Simulation summary

* CdHgAsBr (R3m), ε_[0001] = -1.2%, uniaxial: PBEsol a-axis length 4.473 Å, cell parameter along the c axis 21.20 Å, ρ_calc 6.342 g/cc, average distance from each atom to its closest neighbor 2.628 Å, distance from cadmium to the closest atom in its first coordination shell 2.594 Å, longest Cd bond length in the first coordination shell 2.594 Å
* TiReTe4 (P-6m2): LDA (remark: doubtful) largest atomic spin magnetic moment 0.000 μ_B
* PbAl2ZrO6 (I-42m): r2SCAN ρ_calc 7.196 g/cc, average distance from each atom to its closest neighbor 1.995 Å, a-axis length 5.229 Å, cell parameter along the c axis 7.567 Å, mean distance d_avg of the 12 nearest atoms from the Pb site 2.670 Å
* RuPdNi2Si4 (Pm): SevenNet-l3i5 (machine-learned potential) (remark: doubtful: it relaxed to a cell whose proportions differ from the given one's by over 8%) K_0 167 GPa
* KAsO2 (R-3m): PBEsol K_0 96 GPa
* CsCl-type YAg: MACE-MPA-0 (machine-learned potential) modulus of rigidity (Hill average) 29.88 GPa, polycrystalline Young's modulus (Hill) 77.14 GPa, elastic stiffness constant C11 92.32 GPa, elastic stiffness constant C12 46.09 GPa, elastic stiffness constant C44 35.47 GPa, ν_H 0.291; vs observed: C11 102.4 GPa (300 K, experiment quoted from Morris et al. 2004), C12 54 GPa (300 K, experiment quoted from Morris et al. 2004), C44 37.2 GPa (300 K, experiment quoted from Morris et al. 2004)
* Ti2GaC MAX phase (P63/mmc): PBE formation energy per atom -0.80 eV/atom
* HfTiCSi (Pmn21), +2.4% biaxial strain in the (001) plane, other dimensions held: PBEsol calculated band gap 0.00 eV
* Hf2TiVO8 (Cm), ε_[001] = -1.5%, uniaxial: r2SCAN largest atomic spin magnetic moment 1.011 μ_B, total energy per atom referenced to zero strain 1.897 meV atom⁻¹, uniaxial stress σ (positive in tension) -2.917 GPa
* ZnSnO2 (P4mm): PBE+D3 volume per atom 16.9 Å³/atom
* Ta2NbW2C5 (R-3m), at 2.5 GPa: PBE average DOS within approximately ±0.2 eV of the Fermi level 0.330 states/eV per atom
* PdSi (Pmmn): PBEsol average DOS within approximately ±0.4 eV of the Fermi level 0.216 states/eV per atom
* AgCuAl3 (P2/m), +1% uniaxial strain along [100]: PBE average DOS within approximately ±0.2 eV of the Fermi level 0.273 states/eV per atom
* ordered Hf0.25Ti0.75Si2 (Amm2): r2SCAN volume per atom 14.7 Å³/atom
* cadmium sulfide (CdS) (P63/mmc): PBEsol+D3(BJ) calculated band gap 0.40 eV; vs observed: CdS (phase not stated): band gap 2.4 eV (direct, bulk)
* ordered RbO3Br0.5Cl0.5 (Cm): SevenNet-l3i5 (machine-learned potential) (remark: without LO-TO splitting) highest Γ-point phonon frequency 878 1/cm